Simulation summary

Compound	Space group	Case	Functional	Remark	Result	observed
CTa2	P-3m1	on the lattice of CV2	DFT (r2SCAN)	-	theoretical band gap 0.00 eV	unstrained CTa2 (hexagonal L'3 type, P63/mmc): band gap 0 eV (a metal, no gap)
CuAl2-type Ta2Ni	-	-	DFT (r2SCAN)	-	density of states within about 0.2 eV of the Fermi level 0.891 states/eV per atom	-
Sn2SSe	P4/mmm	-	PET-OMAD-S (machine-learned potential)	-	volume 25.0 Å³ per atom	-
Mn2Ni3O8	C2/m	-	PBE+U	-	volume 10.2 Å³ per atom	-
Y3Sc2InN6	P3m1	-	PET-OMAD-S (machine-learned potential)	-	shear modulus (Hill average) 112.7 GPa; Young's modulus (Hill average) 278.6 GPa; elastic constant C11 337.5 GPa; elastic constant C12 101.1 GPa; elastic constant C13 91.27 GPa; elastic constant C33 336.7 GPa	-
YSiGeNbO8	I-4m2	-	DFT (r2SCAN)	-	formation energy -2.89 eV per atom	-
Ba2ZrTiO6	P4/mmm	+2% uniaxial strain along [110]	DFT-LDA	-	theoretical band gap 1.76 eV	unstrained Ba2ZrTiO6 (alloy, Pm-3m): band gap 3.3 eV (diffuse reflectance)
Au3Pd	Pmmn	-	DFT (r2SCAN)	-	density of states within about 0.2 eV of the Fermi level 0.271 states/eV per atom	-
Ti2GeSi3	C222	+0.75% uniaxial strain along [001]	PET-OMAD-S (machine-learned potential)	-	volume 14.3 Å³ per atom	-
Ga3N2As	I-4m2	-4.5% biaxial strain in the (100) plane	LDA (VWN)	-	density of states within about 0.2 eV of the Fermi level 0.128 states/eV per atom	-
NbMoS4	P-6m2	+4.5% biaxial strain in the (0001) plane	PBE+D3(BJ)	-	lattice constant a 3.371 Å; lattice constant c 11.83 Å; density 4.522 g/cm³; mean distance to the nearest neighbour 2.469 Å; shortest distance from S to its first shell of neighbours 2.454 Å; longest distance from S to its first shell of neighbours 2.484 Å	-
Pt2GeSi	Pmc2_1	+2.4% uniaxial strain along [001]	DFT (r2SCAN)	-	density of states within about 0.2 eV of the Fermi level 0.222 states/eV per atom	-
rock-salt BaSe	Fm-3m	-	RPBE	-	electron effective mass 0.42 electron masses	-
MgCrPBr	Pmm2	+1.5% shear strain between [010] and [001]	DFT (PBEsol)	-	magnetic moment 1.00 μB per atom	-
Mg3SeTe2	I-4m2	-	DFT-LDA	-	lowest optical phonon at the zone centre (negative if imaginary) 45.85 cm⁻¹	-
Sc2InGaO6	R-3	R-3 order with 0% unlike pairs	DFT (PBEsol)	-	volume 11.4 Å³ per atom	-
Si5P6O25	R-3	+3.6% biaxial strain in the (0001) plane, other dimensions held	HSE06@PBE	-	theoretical band gap 7.03 eV	-
WSSe	P-3m1	-	optB88-vdW	without LO-TO splitting	highest zone-center phonon 412 cm⁻¹	WSSe (P3m1): highest zone-centre phonon 422 cm⁻¹ (film, 1 layer, 10 K, Raman)
SnSi3C2Ge2	Cmm2	at 7.5 GPa	PW91	-	density of states within about 0.2 eV of the Fermi level 0.193 states/eV per atom	-
Ru2Rh3Co3	P3m1	+1% biaxial strain in the (0001) plane	DFT (PBEsol)	-	strain normal to the (0001) plane -0.575 %	-
In2GaAlO6	R3	-	DFT (PBEsol)	-	bulk modulus 194 GPa	-
GaP	Pa-3	-	DFT (r2SCAN)	-	theoretical band gap 0.47 eV	GaP (zincblende, F-43m): band gap 2.25 eV (indirect)
Pd8Pb3Si	P-6m2	-	DFT-LDA	-	theoretical band gap 0.00 eV	-
Ta2O5	Cm	-	DFT-LDA	doubtful: the differences between the cells may be largely numerical noise or rounding	electron effective mass 2.26 electron masses	-